Calculated properties

ordered Mg0.25Cd0.25Zn0.5S [P3m1], (1+1) SL by MACE-MPA-0 (machine-learned potential) → polycrystalline shear modulus in the Voigt-Reuss-Hill approximation 23.08 GPa, Young's modulus E in the Hill approximation 61.37 GPa, elastic constant C11 91.06 GPa, elastic constant C12 46.62 GPa, elastic constant C13 38.78 GPa, elastic constant C33 110.2 GPa
ordered In0.25Ga0.25Al0.5P [P-4m2], (2+2) SL by GFN1-xTB (tight binding) → cell volume per atom 23 Å³/atom
V2TaNbO8 [P-4m2], 2 + 2 superlattice by DFT (PBEsol) → cell volume per atom 12 Å³/atom
InTe, sheet by DFT-LDA → E_vac − E_VBM 5.6 eV
ordered InTe0.5Se0.5, sheet, parallel-stacked bilayer with Se in the hollow position by optB88-vdW (remark: doubtful) → E_vac − E_VBM 4.7 eV
Cd4Zn2Se3S3 [Pm], 1 + 1 superlattice by PET-OMAD-S (machine-learned potential) → polycrystalline shear modulus in the Voigt-Reuss-Hill approximation 19.18 GPa, Young's modulus E in the Hill approximation 51.86 GPa
FeI2, sheet by rev-vdW-DF2 → computed band gap 0.0 eV
hexagonal close-packed Cd by DFT (PBE) → cell volume per atom 23 Å³/atom; vs experimental value: volume = 21.59 Å³/atom (diffraction)
YScIn2Al2N6 [P3m1], (2+2) SL by DFT (PBEsol) → ρ 6.188 g/cm^3, ⟨dNN⟩ 2.203 angstrom, a 3.176 angstrom, c-axis length 30.80 angstrom, average distance from Sc to its 6 nearest neighbors 2.229 angstrom, average distance from Y to its 6 nearest neighbors 2.325 angstrom
In2Al2PNSb2 [P3m1], (2+2) SL by DFT (PBE) → E_form -0.1 eV atom⁻¹
ZrSeTe, sheet, parallel-stacked bilayer with Te in the hollow position by HSEsol → computed minimum direct energy gap 0.974 eV
SnSeTe, sheet, two layers, parallel, Te over Te by PBE+D3(BJ) (remark: doubtful) → vacuum work function 5.3 eV
ScAlO3 [Pm-3m] by DFT (r2SCAN) → ρ 4.232 g/cm^3, ⟨dNN⟩ 1.955 angstrom, a 3.610 angstrom, average distance from Sc to its 12 nearest neighbors 2.553 angstrom; vs experimental value: ScAlO3 (perovskite, Pnma): density = 4.28 g/cm³
SnSe2, sheet, bilayer, 0° twist, Se over deeper-lying Se by DFT-LDA → E_vac − E_VBM 6.1 eV
ordered Ta0.5Nb0.5MoS4 [Pm], (1+1) SL by r2SCAN+D3(BJ) → near-Fermi-level density of states (DOS, window half-width ≈ 0.4 eV) 0.463 states/eV per atom
TaCrP2 [Imm2] by DFT (PBE) → ρ 8.528 g/cm^3, ⟨dNN⟩ 2.423 angstrom, a 3.245 angstrom, cell parameter along the b axis 6.367 angstrom, c-axis length 5.559 angstrom, average distance from Cr to its 6 nearest neighbors 2.438 angstrom
ScHgInC2 [P-4m2] by DFT (PBE) → ρ 7.202 g/cm^3, ⟨dNN⟩ 2.420 angstrom, a 3.961 angstrom, c-axis length 5.649 angstrom, average distance from Hg to its 10 nearest neighbors 2.687 angstrom
ordered SrZr0.5Ti0.5O3 [Pmm2] by DFT (r2SCAN) → ρ 5.133 g/cm^3, ⟨dNN⟩ 2.087 angstrom, a 4.035 angstrom, cell parameter along the b axis 7.983 angstrom, c-axis length 4.122 angstrom, average distance from Sr to its 12 nearest neighbors 2.871 angstrom
Bi2SeTe2, sheet by vdW-DF-cx → EA 4.5 eV
WMo2 [Fmmm] by DFT (r2SCAN) → a 3.155 angstrom, cell parameter along the b axis 4.474 angstrom, c-axis length 13.37 angstrom, ρ 13.22 g/cm^3, ⟨dNN⟩ 2.729 angstrom, average distance from W to its 8 nearest neighbors 2.735 angstrom
ordered Hf0.5Zr0.5VRe [Imm2], (1+1) SL by BLYP → E_form -0.4 eV atom⁻¹
TaWSi2C4 [P2221], 2 + 2 superlattice by DFT (PBEsol) → E_form 0.3 eV atom⁻¹
rutile HfO2 by DFT (PBEsol) → highest Γ-point phonon frequency of the simulation cell 798.8 cm^-1
ordered HfSn0.5Si0.5O4 [P-1], (1+1) SL by DFT (PBE) → average distance from Si to its 6 nearest neighbors 1.855 angstrom